Compound, Space group, System, Theory, Remark, Result, measured
Co2CuAg, P-6m2, -, EAM (force field), -, elastic constant C44 40.02 GPa; Poisson's ratio (Hill average) 0.358, -
ordered TaAs0.5P0.5, -, "film with its surfaces parallel to the (11-20) planes, thickness ≈ 10 Å", PBEsol, -, lattice constant a 5.757 Å; lattice constant b 6.780 Å; mean distance to the nearest neighbour 2.503 Å; height between the outermost atoms 8.813 Å, -
fcc nickel, -, -, WC, -, density of states within about 0.4 eV of the Fermi level 1.530 states/eV per atom; spin polarisation near the Fermi level -71.36 %; largest spin moment on one atom 0.705 μB, "ordered moment 0.62 μB (for Ni, neutron scattering)"
Bi2Se3, Pnma, -, PBEsol, -, calculated band gap 0.88 eV, "Bi2Se3 (tetradymite, R-3m): band gap 0.27 eV (298 K)"
Tl2VCS, P-6m2, "Pb_{Tl}, x_Pb = 25%", PBEsol, -, density of states within about 0.4 eV of the Fermi level 0.529 states/eV per atom; spin polarisation near the Fermi level 43.63 %; net spin moment of the cell 1.553 μB; largest spin moment on one atom 1.025 μB, -
ordered Zr0.5Ti0.5H, Pmmm, "neutral Zr_{Ti}, simulation box of 32 atoms", rev-vdW-DF2, -, density of states within about 0.4 eV of the Fermi level 0.596 states/eV per atom, -
TiGe3Si2N8, Pm, "C_{N} (site 2 of 8), substitution level 1/24", PBEsol, -, calculated widest gap near the Fermi level 1.005 eV; calculated gap between filled and empty levels 0.486 eV, -
LiGe2N3, Cmc2_1, -, PBE, -, volume 11.4 Å³ per atom, -
Na4SeSO8, F222, -, PBEsol, -, electron effective mass 0.66 electron masses, -
potassium auride oxide, Pm-3m, -, HSE06@PBE, -, calculated band gap 1.83 eV, -
YNiSb, F-43m, "neutral Ne interstitial, 24-atom cell, from the pure elements", LAK, doubtful: it includes the strain energy of another functional's geometry, formation energy 2.04 eV, -
PbSnTe2, R-3m, "(11-20) facet, 6.7 Å thick", LDA, -, work function 4.47 eV, -
ReRu, R-3m, "(10-10) facet, 5.5 Å thick", vdW-DF-C09, -, work function 4.48 eV, -
AgAl5, C2/m, "(100) surface, 14.0 Å film", r2SCAN, -, surface energy 0.93 J/m², -
Mg2Sn3O8, P6_3mc, -, HSE06@PBE, -, calculated widest gap near the Fermi level 3.931 eV; calculated gap between filled and empty levels 3.931 eV, -
ordered In0.25Ga0.75As, Amm2, "neutral V_{As} (next to 4 Ga), 32-site supercell, all Δμ = 0 relative to the elemental phases", PET-OMat-S+D3(BJ) (machine-learned potential), -, formation energy 3.17 eV, -
InGa5As6, Cm, "(010) surface, 12.2 Å film", PBE0@PBE, -, calculated smallest direct gap 2.180 eV, -
In2TeS, Pmn21, "(100) surface, 4.2 Å film", HSE06, -, calculated smallest direct gap 1.805 eV, -
Sn4Si3Ge5, Cm, -, PET-MAD-S 1.6 (machine-learned potential), -, longitudinal speed of sound in a polycrystal 4.513 km/s; transverse speed of sound in a polycrystal 2.534 km/s; elastic Debye temperature 283.4 K, -
ZrSSe, R3m, "two-dimensional structure, 3-layer stack", PBE+D3(BJ), -, cleavage energy 0.45 J/m², -
RuPt, P-6m2, "(11-20) facet, 9.6 Å thick", PET-OMat-S (machine-learned potential), -, surface energy 2.33 J/m², -
GdPd2P2, I4/mmm, -, PBE, -, magnetic moment 1.39 μB per atom, -
Ruddlesden–Popper Ba3Zr2O7, -, "As_{O} (site 2 of 3), x_As = 14.3%", HSE03, doubtful, net spin moment of the cell 0.333 μB; largest spin moment on one atom 0.137 μB, -
PtNiGeSi, Pmc21, "(010) surface, 11.8 Å film", LDA, -, calculated band gap 0.00 eV, -
Rb2PdC2, P-3m1, "(11-20) facet, 8.0 Å thick", PET-OMat-S+D3(BJ) (machine-learned potential), -, surface energy 0.43 J/m², -
lithium thioindate, R3m, "(11-20) facet, 7.5 Å thick", HSE06@PBE, -, ionization energy 7.08 eV, -
ordered CdSe0.6Te0.4, Imm2, "(100) facet, 9.0 Å thick", bond-order (force field), -, surface energy 0.65 J/m², -
titanium orthosilicate, Cmmm, -, SevenNet-0 (machine-learned potential), -, shear modulus (Hill average) 136.3 GPa; Young's modulus (Hill average) 343.7 GPa; Poisson's ratio (Hill average) 0.261; longitudinal speed of sound in a polycrystal 10.07 km/s; transverse speed of sound in a polycrystal 5.728 km/s; elastic Debye temperature 900.6 K, -
lithium thiophosphate, I-42m, -, PBE+D4, -, formation energy -1.03 eV per atom, -
orthorhombic PtSi, Pnma, "(001) surface, 11.9 Å film", SevenNet-l3i5 (machine-learned potential), -, surface energy 1.29 J/m², -
Li2TaNbO6, Amm2, "neutral V_{O} (next to 2 Li and 1 Ta), simulation box of 30 atoms", HSE06@PBE, -, calculated widest gap near the Fermi level 3.144 eV; calculated gap between filled and empty levels 2.219 eV, -
Li2FeNiO4, I-4m2, "neutral Li vacancy (site 1 of 2), 32-atom cell", LDA, doubtful, density of states within about 0.4 eV of the Fermi level 0.530 states/eV per atom; spin polarisation near the Fermi level -42.35 %; net spin moment of the cell 11.76 μB, -